Computed values

Within HSE06+D3, TlInSe₂ in I4/mcm is found to have a volume of 26.6 Å³ per atom. Measurements on it find a volume of 27.90 Å³/atom (diffraction). Within DFT-r2SCAN, Ba₂MgGe₂ in Cmcm is found to have a volume of 30.8 Å³ per atom. KI in Pm3̄m was studied in r²SCAN+rVV10, where its volume equals 38.1 Å³ per atom. Experiment gives KI (Fm-3m) a volume of 43.78 Å³/atom (diffraction). MgAu₈ in C2/m was studied in DFT-r2SCAN, where its volume equals 17.5 Å³ per atom. ZrPdAu in Pnma was studied in DFT-r2SCAN, where its volume equals 17.9 Å³ per atom. Cs₂PdCl₄ in P4/mmm was studied in r²SCAN+rVV10, where its volume equals 36.0 Å³ per atom. When it is measured, the volume is 36.76 Å³/atom (diffraction). Within DFT-r2SCAN, PaPd₂Bi in Fm3̄m is found to have a volume of 20.9 Å³ per atom. Pb₂Bi₂Te₅ in P3̄m1 was studied in DFT-r2SCAN, where its volume equals 36.6 Å³ per atom. Al₂V₂Re₂O₁₅ in R3̄ was studied in DFT-r2SCAN, where its volume equals 15.6 Å³ per atom. Within DFT-r2SCAN, Y5Pd2Cd in I4/mcm is found to have a volume of 26.0 Å³ per atom. BaLaCuO₄ in I4mm was studied in DFT-r2SCAN, where its volume equals 14.0 Å³ per atom. Within vdW-DF-cx, Hf₂IBr₆ in P1̄ is found to have a volume of 32.1 Å³ per atom.